Simulation summary

When Zr2Co3Ni (space group R-3m) is calculated with r2SCAN meta-GGA, the bulk modulus is 159 GPa.

When Y2Pd2In3 (space group C2/m) is calculated with r2SCAN meta-GGA, the electrons per atom (filled shells, In 5p) is 2.3 and the band centre from the Fermi level (filled shells, In 5p) is -2.84 eV.

We ran r2SCAN meta-GGA on hexagonal Co1 S8 V3 (space group P63mc) and found that its plasma frequency is 0.95 eV, its rms Fermi velocity is 1.20 ×10⁵ m/s, its resistivity times mean free path is 71.6 ×10⁻¹⁶ Ω m², its lowest plasma frequency is 0.74 eV, its highest plasma frequency is 1.28 eV and its resistivity times mean free path along best axis is 43.0 ×10⁻¹⁶ Ω m².

We ran r2SCAN meta-GGA on trigonal F6 Hf1 Tl2 (space group P-3m1) and found that its field gradient Vzz (Tl) is -2.18 ×10²¹ V/m², its field gradient's asymmetry (Tl) is 0.00, its field gradient Vzz (Hf) is 6.75 ×10²¹ V/m², its field gradient's asymmetry (Hf) is 0.00, its quadrupole coupling size (Hf) is 550 MHz and its highest NQR line (Hf) is 118 MHz.

We ran r2SCAN meta-GGA on tetragonal Ge2 Ni2 Pd1 Rh1 (space group P4mm) (remark: metallic, and in good metals electrons carry most of the heat) and found that its electronic thermal conductivity by Wiedemann Franz at 300 K is 35 W/(m K), its bulk over shear modulus is 3.14, its longitudinal sound speed is 5.30 km/s, its transverse sound speed is 2.51 km/s, its mean sound speed is 2.82 km/s, its Debye temperature is 356 K and its minimum lattice thermal conductivity is 1.0 W/(m K).

When KSbTeO6 (space group P312) is calculated with r2SCAN meta-GGA, the electron density of states mass is 0.55 m_e, the effective density of conduction states at 300 K is 1e+19 per cm³, the distance to the next conduction band is 2.71 eV, the hole mass is 9.9 m_e, the hole density of states mass is 14 m_e and the effective density of valence states at 300 K is 1.4e+21 per cm³.

We ran r2SCAN meta-GGA on orthorhombic Mn1 Pt1 Ru1 V1 (space group Pmmm) and found that its plasma frequency is 4.74 eV, its rms Fermi velocity is 3.39 ×10⁵ m/s, its resistivity times mean free path is 8.25 ×10⁻¹⁶ Ω m², its lowest plasma frequency is 4.50 eV, its highest plasma frequency is 4.90 eV and its resistivity times mean free path along best axis is 8.02 ×10⁻¹⁶ Ω m².

When monoclinic Ir2 Rh3 V4 (space group C2/m) is calculated with r2SCAN meta-GGA, the states at Fermi level with spin-orbit coupling is 0.79 per eV per atom and the cohesive energy with spin-orbit coupling is 5.68 eV/atom.

When hexagonal P3 Pd1 Sr2 Zn2 (space group P63/mmc) is calculated with r2SCAN meta-GGA, the nearest neighbours (Pd–P) is 2.37 Å, the nearest neighbours (Zn–P) is 2.46 Å and the nearest neighbours (Sr–P) is 3.08 Å.

We ran r2SCAN+rVV10 shifted to the HSE06 gap on rhombohedral As1 At1 Ca2 (space group R-3m) and found that its calculated onset above band gap is 0.11 eV, its onset of direct absorption at 10 per μm is 2.68 eV, its direct absorption at 589 nm is 0.00 per μm and its efficiency of an ideal solar cell 0.5 μm thick by direct absorption is 13.8 %.

When tetragonal Pb4 S5 Sn1 (space group I4/mmm) is calculated with HSE06 hybrid DFT, the calculated least direct gap is 0.38 eV and the calculated band gap with spin-orbit coupling is 0.00 eV. Experiment gives Pb0.8Sn0.2S (alloy, Pnma) a band gap of 1.22 eV (295 K, diffuse reflectance).

We ran r2SCAN meta-GGA on orthorhombic ordered Hf0.5Zr0.5Ge (space group Pmc21) and found that its electrons per atom (filled shells, Hf 5d) is 3.2, its band centre from the Fermi level (filled shells, Hf 5d) is -2.66 eV, its electrons per atom (filled shells, Zr 4d) is 3.2, its band centre from the Fermi level (filled shells, Zr 4d) is -2.51 eV, its electrons per atom (filled shells, Ge 4s) is 1.3 and its band centre from the Fermi level (filled shells, Ge 4s) is -9.65 eV.

When orthorhombic F5 Li2 Tl1 (space group Cmcm) is calculated with r2SCAN meta-GGA, the electrons per atom (filled shells, Tl 6s) is 0.6, the band centre from the valence band top (filled shells, Tl 6s) is -4.68 eV, the electrons per atom (filled shells, Tl 6p) is 0.5, the band centre from the valence band top (filled shells, Tl 6p) is -2.53 eV, the electrons per atom (filled shells, F 2p) is 5.7 and the band centre from the valence band top (filled shells, F 2p) is -1.49 eV.

We ran r2SCAN meta-GGA on rhombohedral Al1 H6 Nd1 (space group R-3m) and found that its quadrupole coupling size (H) is 0.049 MHz and its highest NQR line (H) is 0.045 MHz.

When trigonal Nb1 Se4 Ta2 Te2 (space group P3m1) is calculated with r2SCAN+rVV10, the sizes of spin moments (with spin-orbit coupling, Ta) is 0.35 μB and the sizes of spin moments (with spin-orbit coupling, Nb) is 0.50 μB.

When rhombohedral Hg1 I4 Sr2 (space group R-3m) is calculated with r2SCAN+rVV10, the energy above hull is 76 meV/atom, the cohesive energy is 3.08 eV/atom, the density is 4.65 g/cm³ and the formation energy with spin-orbit coupling is -1.562 eV/atom.

When KTl(HF2)2 (space group I422) is calculated with r2SCAN meta-GGA, the electrons per atom (filled shells, H 1s) is 0.3, the band centre from the valence band top (filled shells, H 1s) is -6.91 eV, the electrons per atom (filled shells, F 2p) is 5.6 and the band centre from the valence band top (filled shells, F 2p) is -3.29 eV.

We ran r2SCAN+U+rVV10 on K2BeMnCl6 (space group R32) and found that its formation energy is -1.78 eV per atom.

When KCd4P3 (space group R-3m) is calculated with r2SCAN meta-GGA, the gap slope with pressure is 13.6 meV/GPa, the calculated gap slope with log volume is -0.57 eV, the calculated least direct gap slope with log volume is -0.57 eV and the hydrostatic bulk modulus is 42.2 GPa.

We ran r2SCAN+rVV10 on In4SbS8 (space group Cm) and found that its log moment slope with log volume is 0.13 and its hydrostatic bulk modulus is 27.3 GPa.

We ran r2SCAN+rVV10 on PdO2 (space group P63mc) and found that its mean Bader charge (Pd) is 1.49 e and its mean Bader charge (O) is -0.74 e.

We ran r2SCAN meta-GGA on hexagonal Al1 Ir2 Mg3 Y3 (space group P-62m) and found that its plasma frequency is 3.59 eV, its rms Fermi velocity is 4.54 ×10⁵ m/s, its resistivity times mean free path is 19.0 ×10⁻¹⁶ Ω m², its lowest plasma frequency is 2.72 eV, its highest plasma frequency is 4.89 eV and its resistivity times mean free path along best axis is 10.4 ×10⁻¹⁶ Ω m².

We ran r2SCAN+U on triclinic O17 V9 (space group P1) and found that its magnetisation is 0.49 T.

We ran r2SCAN meta-GGA on LaMgIn4O8 (space group R3m) and found that its electrons per atom (filled shells, In 5p) is 0.7, its band centre from the Fermi level (filled shells, In 5p) is -5.96 eV, its electrons per atom (filled shells, O 2p) is 4.9 and its band centre from the Fermi level (filled shells, O 2p) is -5.21 eV.

When monoclinic Cd1 Cl4 K1 Tl1 (space group P21/m) is calculated with r2SCAN+rVV10, the energy above hull is 75 meV/atom, the cohesive energy is 2.98 eV/atom, the density is 3.95 g/cm³ and the formation energy with spin-orbit coupling is -1.543 eV/atom.

When Sr2YWO6 (space group P21/c) is calculated with r2SCAN+U, the formation energy is -3.15 eV per atom.

We ran r2SCAN meta-GGA on hexagonal Ba4 Sr5 (space group P63/mcm) and found that its volume is 60.8 Å³ per atom.

We ran r2SCAN+rVV10 on orthorhombic Cs1 Cu1 Np1 Se3 (space group Cmcm) and found that its electron mass (along a) is 2.1 m_e, its electron mass (along c) is 4.2 m_e and its electron mass (along b) is 47 m_e.

We ran r2SCAN+rVV10 on tetragonal Ir1 La5 Se4 (space group I4/mmm) and found that its interband ε2 (3 eV) is 4.9 and its interband ε2 (5 eV) is 8.6.

When FeCo3 (space group P-1) is calculated with r2SCAN meta-GGA, the formation energy is -0.09 eV per atom.

We ran r2SCAN meta-GGA on tetragonal Cu2 Er1 Si2 (space group I4/mmm) and found that its electrons per atom (filled shells, Er 5d) is 2.4, its band centre from the Fermi level (filled shells, Er 5d) is -3.15 eV, its electrons per atom (filled shells, Cu 3d) is 9.7, its band centre from the Fermi level (filled shells, Cu 3d) is -3.97 eV, its electrons per atom (filled shells, Si 3p) is 3.2 and its band centre from the Fermi level (filled shells, Si 3p) is -3.81 eV.

We ran r2SCAN meta-GGA on Hf2FePtSb2 (space group I-42d) and found that its electron density of states mass is 4.6 m_e, its effective density of conduction states at 300 K is 2.5e+20 per cm³, its distance to the next conduction band is 0.00 eV, its hole mass is 1.7 m_e, its hole density of states mass is 4.6 m_e and its effective density of valence states at 300 K is 2.5e+20 per cm³.